[SCAN] HfPdFeGa (F-43m) (remark: not the ground state): density of states within about 0.2 eV of the Fermi level = 0.464 states/eV per atom, mean Fermi velocity = 4.156 10⁵ m/s, spin polarisation near the Fermi level = 13.44 %, largest spin moment on one atom = 1.453 μB
[DFT (PBEsol)] Hf4InGa (C2/m), on the lattice of Ti4InGa: density of states within about 0.2 eV of the Fermi level = 0.554 states/eV per atom
[PET-OMat-S (machine-learned potential)] MgHg2S2Se (Cmc2_1): formation energy = -0.53 eV/atom
[DFT-LDA] CoSn2 (I4/mcm), +3% uniaxial strain along [100]: density of states within about 0.2 eV of the Fermi level = 0.537 states/eV per atom
[HSE06 hybrid DFT] Cs4Ca2Cl4IBr3 (Amm2), +0.5% uniaxial strain along [010]: volume = 39.6 Å³/atom
[HSE06 hybrid DFT] CuSO4 (I-4), on the lattice of AgSO4 (remark: doubtful: the cells may be in different spin or electronic states, so their differences needn't come from the stated change): net magnetic moment = 0.17 μB/atom
[DFT-LDA] Co2In2SnSb (R3m): density of states within about 0.2 eV of the Fermi level = 0.727 states/eV per atom
[BLYP+D3] InAl4PSb4 (I-4), at 1 GPa: volume = 29.0 Å³/atom
[r2SCAN meta-GGA] Nb4VRh5 (P4/mmm): lattice constant a = 2.831 Å, lattice constant c = 18.97 Å, density = 10.24 g/cm³, mean distance to the nearest neighbour = 2.728 Å, shortest distance from V to its first shell of neighbours = 2.595 Å, longest distance from V to its first shell of neighbours = 2.831 Å
[r2SCANh] AgGaP2Se6 (P-31c): calculated band gap = 1.48 eV; vs experiment: AgGaP2Se6 (β, trigonal): band gap = 1.91 eV
[PET-OMAD-S (machine-learned potential)] Ag2CdS2 (P2_1/c): shear modulus (Hill average) = 12.52 GPa, Young's modulus (Hill average) = 35.37 GPa, Poisson's ratio (Hill average) = 0.412, longitudinal speed of sound in a polycrystal = 3.563 km/s, transverse speed of sound in a polycrystal = 1.376 km/s, elastic Debye temperature = 172.0 K
[HSE06 hybrid DFT] TiW2Al5 (P4/mmm): volume = 15.1 Å³/atom
[r2SCAN+D4] Cd3AlGa2Bi3Te3 (Cm), Cm order with 56% unlike pairs: calculated band gap = 0.00 eV
[BEEF-vdW] Sc12AlSn3 (P4/mmm): volume = 22.6 Å³/atom
[r2SCAN meta-GGA] Nb2MnSe4 (C2/m), spins alternating (010) planes: net magnetic moment = 0.00 μB/atom
[vdW-DF] Cs2PdF6 (Fm-3m): mean electron effective mass = 4.63 m_e
[MACE-MPA-0 (machine-learned potential)] MgAl2Te4 (Ama2): lowest optical phonon at the zone centre (negative if imaginary) = 36.77 cm⁻¹
[r2SCAN meta-GGA] In6N4PAs (P3m1), -2% biaxial strain in the (0001) plane: lattice constant a = 3.665 Å, lattice constant c = 19.05 Å, density = 6.374 g/cm³, mean distance to the nearest neighbour = 2.225 Å, shortest distance from P to its first shell of neighbours = 2.428 Å, longest distance from P to its first shell of neighbours = 2.562 Å
[MACE-MPA-0 (machine-learned potential)] Y2ZnPtO6 (C2/m): volume = 12.4 Å³/atom
[r2SCAN meta-GGA] Nb2Mg (I4/mmm) (remark: doubtful): lattice constant c = 9.543 Å
[GFN1-xTB (tight binding)] 21R-SiC (R3m), at 8 GPa: volume = 10.9 Å³/atom; vs experiment: SiC (P3m1) at ambient pressure: volume = 10.35 Å³/atom (diffraction)
[r2SCAN meta-GGA] Fe7Sn (I4/mmm): formation energy = 0.04 eV/atom
[r2SCAN meta-GGA] Ti3GeSi5 (I4mm): density of states within about 0.2 eV of the Fermi level = 0.692 states/eV per atom
[AM05] Cs2InSb (P21/m), +0.5% uniaxial strain along [010] (remark: doubtful): mean electron effective mass = 0.61 m_e